Computed values

InGaNAs (R3m); GGA-PBE; near-Fermi-level density of states (DOS, window half-width ≈ 0.2 eV) 0.097 states/eV per atom
AgCu2Sn (Cmcm), (001) surface, 4.4 Å film; BLYP; near-Fermi-level density of states (DOS, window half-width ≈ 0.2 eV) 0.507 states/eV per atom
L12 Ni3Fe(111) slab (Pm-3m), 8.1 Å film; GGA-PBEsol; near-Fermi-level density of states (DOS, window half-width ≈ 0.2 eV) 0.818 states/eV per atom; DOS spin polarization near EF -67.68 %; largest local magnetic moment (spin contribution) 2.912 Bohr magnetons
SnGe(0001) slab (P-6m2), 14.4 Å film, hydrogen-capped; GGA-PBE; near-Fermi-level density of states (DOS, window half-width ≈ 0.2 eV) 0.026 states/eV per atom; excess energy per unit surface area vs. the bulk and free H2 molecules 0.402 J/m²
Fe2Co, (010) thin film, about 8 Å thick ({110} on the underlying cubic axes), with Mn for the outermost Fe; r2SCAN meta-GGA; near-Fermi-level density of states (DOS, window half-width ≈ 0.2 eV) 0.712 states/eV per atom; DOS spin polarization near EF -55.74 %; largest local magnetic moment (spin contribution) 3.490 Bohr magnetons
ZrTaCN (R3m); GGA-PBE; near-Fermi-level density of states (DOS, window half-width ≈ 0.2 eV) 0.305 states/eV per atom; avg. Fermi velocity vF 7.395 10⁵ m/s
IrCu(11-20) slab (R-3m), 5.3 Å film; GGA-PBEsol; near-Fermi-level density of states (DOS, window half-width ≈ 0.2 eV) 1.172 states/eV per atom
hcp Ni (P63/mmc); GGA-PBE; near-Fermi-level density of states (DOS, window half-width ≈ 0.2 eV) 2.088 states/eV per atom; DOS spin polarization near EF -83.39 %; largest local magnetic moment (spin contribution) 0.620 Bohr magnetons [experiment: Ni (Fm-3m): ordered moment 0.6 μB (for Ni, reduced to saturation at 0 K)]
RuIr(110) slab (P4/mmm), 3.8 Å film; GGA-PBEsol; near-Fermi-level density of states (DOS, window half-width ≈ 0.2 eV) 1.764 states/eV per atom
NbSnS4 (P2/m), 2D slab, 2 layers; DFT-LDA; near-Fermi-level density of states (DOS, window half-width ≈ 0.2 eV) 0.422 states/eV per atom
CoNi2Si6(100) slab (Immm), 3.8 Å film; PW91 (remark: doubtful); near-Fermi-level density of states (DOS, window half-width ≈ 0.2 eV) 0.288 states/eV per atom
CoAl6, (100) thin film, about 9 Å thick ({310} on the underlying cubic axes), with Fe for the outermost Al; GGA-PBE (remark: doubtful); near-Fermi-level density of states (DOS, window half-width ≈ 0.2 eV) 0.591 states/eV per atom; DOS spin polarization near EF -0.80 %
WVO4 (Cmmm); GGA-PBE; near-Fermi-level density of states (DOS, window half-width ≈ 0.2 eV) 0.428 states/eV per atom; DOS spin polarization near EF 65.87 %; largest local magnetic moment (spin contribution) 1.670 Bohr magnetons
LaYC2I2 (Cm), 2D slab, 1 layer; WC; near-Fermi-level density of states (DOS, window half-width ≈ 0.2 eV) 0.288 states/eV per atom
CoPt2Ni (Pmmm); GGA-PBE; near-Fermi-level density of states (DOS, window half-width ≈ 0.2 eV) 1.178 states/eV per atom; avg. Fermi velocity vF 3.053 10⁵ m/s; DOS spin polarization near EF -57.38 %; Hill-averaged shear modulus GH 102.8 GPa; polycrystalline Young's modulus (Hill) 266.7 GPa; largest local magnetic moment (spin contribution) 1.951 Bohr magnetons
CoAl3 (R-3m), (11-20) surface, 4.2 Å film; r2SCAN meta-GGA; near-Fermi-level density of states (DOS, window half-width ≈ 0.2 eV) 0.403 states/eV per atom; DOS spin polarization near EF -23.50 %; largest local magnetic moment (spin contribution) 1.608 Bohr magnetons
TiTaAl4(010) slab (Amm2), 3.9 Å film; GGA-PBEsol; near-Fermi-level density of states (DOS, window half-width ≈ 0.2 eV) 0.725 states/eV per atom
NbSe2 (P63/mmc), sheet, 1 layer; rev-vdW-DF2; near-Fermi-level density of states (DOS, window half-width ≈ 0.2 eV) 0.893 states/eV per atom
Pb, (0001) thin film, about 12 Å thick, with Ge for the outermost Pb; PBEsol+SOC; near-Fermi-level density of states (DOS, window half-width ≈ 0.2 eV) 0.482 states/eV per atom
Cr3S4-type FeTi2S4(001) slab (C2/m), 5.3 Å film; GGA-PBE; near-Fermi-level density of states (DOS, window half-width ≈ 0.2 eV) 0.925 states/eV per atom; DOS spin polarization near EF -40.86 %; largest local magnetic moment (spin contribution) 2.873 Bohr magnetons
SiSn(11-20) slab (P63/mmc), 3.8 Å film; GGA-PBEsol; near-Fermi-level density of states (DOS, window half-width ≈ 0.2 eV) 0.626 states/eV per atom
NiAl(10-11) slab (P6/mmm), 4.8 Å film; GGA-PBE; near-Fermi-level density of states (DOS, window half-width ≈ 0.2 eV) 0.648 states/eV per atom
L21 MnAu2Al(110) slab, 4.5 Å film; GGA-PBE; near-Fermi-level density of states (DOS, window half-width ≈ 0.2 eV) 0.486 states/eV per atom; DOS spin polarization near EF -5.33 %; largest local magnetic moment (spin contribution) 4.043 Bohr magnetons
GeSi3C3Sn(11-20) slab (P3m1), 5.1 Å film; GGA-PBE; near-Fermi-level density of states (DOS, window half-width ≈ 0.2 eV) 0.426 states/eV per atom